Within GGA-PBE, MoVAs<sub>3</sub> (molybdenum vanadium arsenide) [C2/m, No. 12] is found to have a net spin moment of 0.00 μB per atom.
Within GGA-PBE, La<sub>2</sub>AlLuO<sub>6</sub> (lanthanum aluminum lutetium oxide) [Pm, No. 6] ((001)-plane biaxial strain: -0.8%) is found to have a strain energy of 0.739 meV/atom and an average in-plane stress (tensile positive) of -0.897 GPa.
Ga2AlP3 [P3m1] was studied in r²SCAN, where its electron effective mass equals 0.39 mₑ.
Within DFT-LDA, a nanosheet of GeSb<sub>2</sub>S<sub>4</sub> (remark: doubtful: the gap is so narrow that the bands may be crossed or inverted) is found to have a theoretical E<sub>gap</sub> of 0.11 eV.
Within GGA-PBE, LaYAl<sub>2</sub>O<sub>6</sub> (lanthanum yttrium aluminum oxide) [R32, No. 155] ((0001)-plane biaxial strain: -1.2%) is found to have a mean atomic volume of 10.6 Å³/atom.
A nanosheet of gallium selenide (+0.5% uniaxial strain along the shortest lattice vector) was studied in GGA-PBEsol, where its lowest q = 0 optical phonon frequency ν<sub>opt</sub> (minus sign if imaginary) equals 53.42 cm-1.
Within MACE-MPA-0 (machine-learned potential), SrCaSb<sub>4</sub>O<sub>12</sub> [P-31m, No. 162] is found to have an elastic tensor component C<sub>44</sub> of 38.07 GPa.
Within GGA-PBE, monoclinic BaBiO3 [C2/m] (+3% biaxial strain in the (100) plane, other dimensions held) is found to have a ⟨d<sub>NN</sub>⟩ of 2.327 Å, a shortest bond length from O to its first coordination sphere of 2.171 Å and a d<sub>max</sub> from O to its first coordination shell of 2.391 Å.
intermetallic MgRu<sub>2</sub> [Fd-3m, No. 227] was studied in GGA-PBEsol, where its net spin moment equals 0.29 μB per atom.
Within PBE+U, intermetallic EuFe<sub>9</sub>Ga<sub>2</sub> [I4<sub>1</sub>/amd, No. 141] is found to have an E<sub>f</sub> of 0.03 eV atom⁻¹.
SrInAlO<sub>4</sub> (strontium indium aluminum oxide) [R3m, No. 160] was studied in GGA-PBEsol, where its electron effective mass equals 0.30 mₑ.
Within GGA-PBEsol, ordered GaP<sub>0.5</sub>As<sub>0.5</sub> [Pmn2<sub>1</sub>, No. 31] ((001)-plane biaxial strain: +1%) is found to have a hole effective mass (harmonic mean over directions) of 0.147 mₑ, a strain energy of 1.636 meV/atom and an average in-plane stress (tensile positive) of 1.219 GPa.
Cs<sub>2</sub>SnBr<sub>2</sub>I<sub>4</sub> [Imm2, No. 44] (-0.8% [001] uniaxial strain) was studied in LAK, where its theoretical E<sub>gap</sub> equals 0.92 eV. Experiment gives Cs2SnBr2I4 (alloy, Fm-3m) a band gap of 1.4 eV (film, from diffuse reflectance spectra).
hafnium tetrachloride [P2/c, No. 13] was studied in PBE+D3(BJ), where its shortest bond length from Cl to its first coordination sphere equals 2.317 Å and its d<sub>max</sub> from Cl to its first coordination shell equals 2.647 Å.
Within MACE-MPA-0 (machine-learned potential), Sn<sub>2</sub>FeNbO<sub>6</sub> (tin iron niobium oxide) [P4/mmm, No. 123] (remark: without LO-TO splitting) is found to have a highest Γ-point phonon frequency of 624 cm-1.
Zn4Te3S [P-43m] (-1.6% biaxial strain in the (001) plane) was studied in Stillinger-Weber (force field), where its mean atomic volume equals 25.7 Å³/atom.
cubic sodium tantalate (4 GPa) was studied in GGA-PBE, where its theoretical E<sub>gap</sub> equals 2.47 eV. Experiment gives NaTaO3 (perovskite, Pnma) at ambient pressure a band gap of 4.0 eV (powder, solid-state synthesis at 850 °C).
thorium monosilicide [Pm-3m, No. 221] was studied in r2SCAN+SOC, where its E<sub>f</sub> equals -0.37 eV atom⁻¹. Experiment gives ThSi (Pnma) a formation enthalpy of -126 kJ/mol (298 K).
ordered AlP<sub>0.5</sub>As<sub>0.5</sub> [R3m, No. 160] ([0001] axis strained by +1%, remaining dimensions unchanged) was studied in GW (G0W0 from PBE), where its theoretical minimum direct band gap equals 2.960 eV.
ScCu<sub>2</sub>InO<sub>4</sub> (scandium copper indium oxide) [C2/m, No. 12] ([001] axis strained by +3%, remaining dimensions unchanged) was studied in GGA-PBEsol, where its ⟨d<sub>NN</sub>⟩ equals 1.911 Å.
Within GGA-PBE, γ-tin nitride (remark: doubtful) is found to have a theoretical E<sub>gap</sub> of 0.21 eV. Experimentally, it has a band gap of 1.55 eV (γ, spinel).
Within r²SCAN, HfVS<sub>4</sub> (hafnium vanadium sulfide) [P-6m2, No. 187] (moments aligned ferromagnetically) (remark: doubtful: it includes the strain energy of another functional's geometry) is found to have an E<sub>f</sub> of -1.24 eV atom⁻¹.
intermetallic In<sub>3</sub>Pb [Cmmm, No. 65] was studied in WC, where its lowest q = 0 optical phonon frequency ν<sub>opt</sub> (minus sign if imaginary) equals 24.91 cm-1.
Within optB88-vdW, TaMoSTe3 [P3m1] (-3.6% uniaxial strain along [1-100], other dimensions held) is found to have a N(E) within ~0.2 eV of E<sub>F</sub> of 0.594 states/eV per atom, a strain energy of 14.43 meV/atom and a σ (uniaxial, tension positive) of -5.107 GPa.
Tl<sub>2</sub>TeCl<sub>6</sub> [Fm-3m, No. 225] (-1% [001] uniaxial strain) was studied in GW (G0W0 from PBE), where its theoretical minimum direct band gap equals 3.633 eV.
Within GGA-PBE, monoclinic sodium carbonate ((010)-plane biaxial strain: +2%) is found to have an electron effective mass of 0.61 mₑ.
LaLuAl<sub>2</sub>O<sub>6</sub> (lanthanum lutetium aluminum oxide) [Imm2, No. 44] was studied in MACE-MPA-0 (machine-learned potential), where its E<sub>f</sub> equals -3.45 eV atom⁻¹.
Within SevenNet-l3i5 (machine-learned potential), In<sub>2</sub>Ga<sub>2</sub>As<sub>3</sub>Sb [Cm, No. 8] (remark: without LO-TO splitting) is found to have a highest Γ-point phonon frequency of 220 cm-1.
Sr<sub>4</sub>Mn<sub>2</sub>O<sub>7</sub> (strontium manganese oxide) [Cmce, No. 64] was studied in PBE+U, where its net spin moment equals 0.00 μB per atom.
Within GGA-PBE, Sr<sub>2</sub>HfTiO<sub>6</sub> (strontium hafnium titanium oxide) [Pmm2, No. 25] is found to have a mean atomic volume of 13.4 Å³/atom.
Within GGA-PBE, TaTi<sub>2</sub>C<sub>3</sub> (tantalum titanium carbide) [P-3m1, No. 164] (remark: doubtful: it includes the strain energy of another functional's geometry) is found to have an E<sub>f</sub> of -0.88 eV atom⁻¹.
BeLa2Sb2Te [P-6m2] (at 1.5 GPa) was studied in GGA-PBE, where its hole effective mass (harmonic mean over directions) equals 0.436 mₑ.